First-principles data

Formula  Space group  System  Method  Remark  Result  expt.
RbNa2AgSO  Pmn21  -  GGA-PBEsol  -  directional harmonic mean hole mass ⟨1/m<sub>h</sub>*⟩⁻¹ 2.146 m0; VRH shear modulus G 10.50 GPa; Young's modulus (Voigt–Reuss–Hill average) 27.65 GPa; maximum zone-centre phonon frequency ω<sub>max</sub> of the modelled cell 584.5 cm-1; Poisson's ratio (Voigt–Reuss–Hill average) 0.317; isotropic aggregate V<sub>P</sub> 3.425 km s⁻¹  -
ordered BaGa<sub>0.5</sub>Al<sub>0.5</sub>  R3m, No. 160  (0001)-plane biaxial strain: +4.5%  PET-OMat-S (machine-learned potential)  -  strain energy E<sub>s</sub> 24.83 meV/atom; mean in-plane normal stress in the tension-positive convention 1.938 GPa  -
Ta2Sn  I4/mmm  -  PET-OMAD-S (machine-learned potential)  -  incompressibility 173 GPa  -
Mg<sub>3</sub>Sc<sub>4</sub>Zr  P4/mmm, No. 123  -  GGA-PBEsol  -  wavenumber of the lowest-lying optical phonon at the Brillouin zone centre (negative if imaginary) 70.58 cm-1; e-ph resistivity at 300 K (I ∥ ab) 39.91 μΩ-cm; ρ<sub>c</sub> (phonon-limited, 300 K) 106.4 μΩ-cm; λ 0.421; electronic MFP λ<sub>e</sub> (T = 300 K) 4.099 nm  -
Nb4GeSn3  P-43m  -  r²SCAN  -  wavenumber of the lowest-lying optical phonon at the Brillouin zone centre (negative if imaginary) -59.94 cm-1  -
C<sub>4</sub>Sc<sub>4</sub>Ti  I4/m, No. 87  -  MS2  doubtful: it includes the strain energy of another functional's geometry  E<sub>form</sub> -0.44 eV/atom  -
wolframite-type indium orthovanadate  -  -  PBEsol+DMFT  -  largest local d moment surviving at long times in the paramagnet 0.065 Bohr magnetons; largest equal-time local magnetic moment of any d shell 1.453 Bohr magnetons  -
Co<sub>2</sub>CuNb<sub>3</sub>  P-3m1, No. 164  -  HISS  -  cell volume per atom 14.0 Å^3/atom  -
Cu<sub>3</sub>Ti  P4/mmm, No. 123  -  GGA-PBEsol  -  E<sub>form</sub> -0.03 eV/atom  -
AgAl<sub>2</sub>MgPt<sub>2</sub>Zr<sub>3</sub>  Amm2, No. 38  -  PET-OMat-S (machine-learned potential)  -  VRH shear modulus G 55.82 GPa; Young's modulus (Voigt–Reuss–Hill average) 145.5 GPa; Poisson's ratio (Voigt–Reuss–Hill average) 0.304; isotropic aggregate V<sub>P</sub> 4.846 km s⁻¹; polycrystalline transverse sound velocity 2.574 km s⁻¹; Debye temperature derived from elastic moduli 323.1 K  -
KBaYWO6  F-43m  -  GGA-PBEsol  -  static relative permittivity 39.1  -
ordered Sc<sub>0.5</sub>In<sub>0.5</sub>N  P-4m2, No. 115  under uniaxial strain of +0.75% in the [001] direction  TASK  -  calculated band gap E<sub>g</sub> 2.14 eV  -
MnP-type nickel monosilicide  -  -  r²SCAN  without LO-TO splitting  maximum zone-center phonon frequency (no LO-TO splitting) 414 cm-1  NiSi (Pnma): highest zone-centre phonon = 398 cm⁻¹ (film, Raman scattering at room temperature)
PtSn<sub>4</sub>  Ccce, No. 68  -  GGA-PBEsol  -  E<sub>form</sub> -0.34 eV/atom  -
ordered Sr<sub>0.25</sub>Ca<sub>0.75</sub>S  R-3m, No. 166  -  r²SCAN  -  electron band mass 0.42 m0  -
F<sub>6</sub>InZn  R-3, No. 148  -  r²SCAN  -  electronic DOS in a window of about ±0.2 eV centered on the Fermi energy 0.856 states/eV per atom  -
ruthenium monosilicide  C2/m, No. 12  -  HSE12s  -  electronic DOS in a window of about ±0.2 eV centered on the Fermi energy 0.558 states/eV per atom; mean Fermi velocity ⟨v<sub>F</sub>⟩ 4.253 10⁵ m/s  -
PdV  Pmma, No. 51  -  vdW-DF  -  electronic DOS in a window of about ±0.2 eV centered on the Fermi energy 1.396 states/eV per atom; mean Fermi velocity ⟨v<sub>F</sub>⟩ 2.581 10⁵ m/s  -
HfAu5Al4  P4/mmm  on the lattice of HfIr5Al4  LDA  -  electronic DOS in a window of about ±0.2 eV centered on the Fermi energy 0.351 states/eV per atom  -
InKSe  Cmcm, No. 63  -  HSE  -  calculated band gap E<sub>g</sub> 0.45 eV  -
GeIrZr  P-62m, No. 189  -  MACE-MPA-0 (machine-learned potential)  -  E<sub>form</sub> -0.86 eV/atom  -
AsP<sub>7</sub>Sr<sub>5</sub>  Cm, No. 8  -  r²SCAN  -  Sr–neighbour distance averaged over the 6 closest atoms 3.132 Å  -
Hf<sub>2</sub>NZn  P6<sub>3</sub>/mmc, No. 194  at a pressure of 4.5 GPa  HSE  -  wavenumber of the lowest-lying optical phonon at the Brillouin zone centre (negative if imaginary) 49.78 cm-1  -
F<sub>6</sub>ScTl  R-3, No. 148  at a pressure of 20 GPa  MACE-MPA-0 (machine-learned potential)  -  cell volume per atom 11.6 Å^3/atom  -
Sc2Zr2Cu  I4/mmm  -  r²SCAN  -  cell volume per atom 21.0 Å^3/atom  -
silver tetrathiophosphate  Pmn2<sub>1</sub>, No. 31  (001)-plane biaxial strain: +1.5%  HISS  -  calculated band gap E<sub>g</sub> 2.80 eV  unstrained Ag3PS4 (Pmn21): band gap = 2.43 eV (powder, diffuse reflectance)
Cu2AlBSe4  I-4  -3% uniaxial strain along [001]  PET-MAD-S 1.6 (machine-learned potential)  without LO-TO splitting  maximum zone-center phonon frequency (no LO-TO splitting) 536 cm-1  -
Mo<sub>2</sub>Nb<sub>2</sub>Ti  I4/mmm, No. 139  -  HSE  -  electronic DOS in a window of about ±0.2 eV centered on the Fermi energy 1.050 states/eV per atom  -
AgAlGaNi  P4mm, No. 99  -  SevenNet-l3i5 (machine-learned potential)  without LO-TO splitting  maximum zone-center phonon frequency (no LO-TO splitting) 305 cm-1  -
CdLi<sub>4</sub>N<sub>2</sub>  R-3m, No. 166  -  SevenNet-0 (machine-learned potential)  without LO-TO splitting  maximum zone-center phonon frequency (no LO-TO splitting) 579 cm-1  -
ordered Ta<sub>0.5</sub>Nb<sub>2.5</sub>In  I4/mmm, No. 139  -  PET-OMAD-S (machine-learned potential)  -  incompressibility 143 GPa  -
Mg<sub>6</sub>O<sub>8</sub>Ti  Fm-3m, No. 225  under uniaxial strain of +1.5% in the [001] direction  LDA  without LO-TO splitting  maximum zone-center phonon frequency (no LO-TO splitting) 666 cm-1  -